Simulation summary

Formula  Space group  System  expt.  Functional  Remark  Theoretical band-gap energy [eV]
Zn2Rh4HfMg  P4/mmm, No. 123  -  -  DFT-PBEsol  -  0.00
V2Cu6S4TeSe3  Cm, No. 8  (001) plane strained biaxially by +1%, remaining dimensions unchanged  -  r2SCAN0  -  2.46
C31H19N3  Cc  at 1.5 GPa  -  RS-DDH  -  3.90
Pd5Ag2Te  I4mm  -  -  vdW-DF-C09  -  0.00
Mo2V  P-3m1, No. 164  -  -  SCAN  -  0.00
MnZrSrBaO6  F-43m, No. 216  parallel magnetic moments  -  HISS  -  3.96
Sn3Ge3Se5Te  P4mm, No. 99  -0.8% equibiaxial strain in (001)  -  GW (G0W0@r2SCAN)  -  0.26
ZrSnSe2Te2  P2/m  -  -  MGGAC  -  0.00
carbon ditelluride  R-3c, No. 167  at p = 1 GPa  -  HSE06+D3  -  1.32
TiHfCa3O7  I4mm, No. 107  at p = 8 GPa  -  DFT-PBEsol  -  1.78
Sn4HfSe10  P-3m1, No. 164  -1.5% equibiaxial strain in (0001)  -  HSE06@PBE  -  1.10
Ta3Pb4NaO12  Im-3m, No. 229  -  -  r2SCAN+rVV10  -  2.70
C4H20B4Cl2N2O6  P-1  at 0.5 GPa  -  r2SCAN+D4  -  4.32
PbAs  C2/m, No. 12  [001] axis strained uniaxially by -1.5%  -  optB88-vdW  -  0.00
YGe3  Cmcm, No. 63  -  -  AM05  -  0.00
Be2SSe  I-42d  -3% biaxial strain in the (100) plane, other dimensions held  -  DFT-HSE06  -  3.41
YGaCl6  R-3  on the lattice of BiGaCl6  -  DFT-r2SCAN  -  3.42
Ni4Pt3Mn  P4/mmm, No. 123  +0.5% equibiaxial strain in (001)  -  HSE12s  not the ground state  0.00
Pt2SnS2Se4  Cm, No. 8  -  -  rev-vdW-DF2  doubtful: the gap is so narrow that the bands may be crossed or inverted  0.07
Pd4NbTa  Cmmm, No. 65  +2% equibiaxial strain in (001)  -  HSEsol  -  0.00
Pb5STe2Se2  Imm2, No. 44  [010] axis strained uniaxially by +1%  -  DFT-HSE06  -  0.80
SnTi8GeN4O2  Imm2, No. 44  -2.4% equibiaxial strain in (001)  -  DFT-r2SCAN  -  0.00
Hg2CdMg2Te5  F222, No. 22  -  -  DFT-HSE06  -  1.26
strontium metatantalate  P4/mmm, No. 123  -  SrTa2O6 (Pnma): band gap 4.4 eV (powder, diffuse-reflection absorption spectroscopy)  DFT (LDA)  -  1.96
C4H4TlI3N2  P-1, No. 2  -  -  GW (G0W0@r2SCAN)  -  3.96
RuScHf  Pmmm, No. 47  -  -  r2SCAN-L  -  0.00
americium oxychloride  P4/nmm, No. 129  [110] axis strained uniaxially by +2.25%  -  AM05+U  -  1.66
Co7Au2  P-31m  -  -  DFT-HSE06  -  0.00
barium cuprate  Cmmm, No. 65  [010] axis strained uniaxially by -0.8%  -  BEEF-vdW  -  0.00
AgPSe2  R-3m, No. 166  -  -  DFT-r2SCAN  -  0.00
HfZnO3  R3c, No. 161  -  -  r2SCAN0  -  6.66
ZnTe  R3m  -  ZnTe (F-43m): band gap 2.26 eV  DFT-HSE06  -  2.18